Q: What does PBE give for ordered Cd₀.₂₅Zn₀.₇₅S₀.₅Se₀.₅ [P3m1]?
A: The hole effective mass (harmonic mean over directions) is 0.337 m0, the modulus of rigidity (Hill average) is 24.40 GPa, the Young's modulus (Voigt–Reuss–Hill average) is 64.07 GPa, the C11 is 88.97 GPa and the C12 is 41.39 GPa.

Q: What does PBEsol give for a two-dimensional crystal of MoSnSe₄?
A: The electron work function is 5.20 eV.

Q: What does SCAN give for Fe2TaNbO8 [Imm2] (remark: not the ground state; doubtful: it includes the strain energy of another functional's geometry)?
A: The formation energy is -2.39 eV per atom.

Task: estimate the PBEsol result for CsCl-type ScCu.
Answer: atomic volume 16.4 Å³/atom
In experiments on it, the volume is 17.26 Å³/atom (diffraction).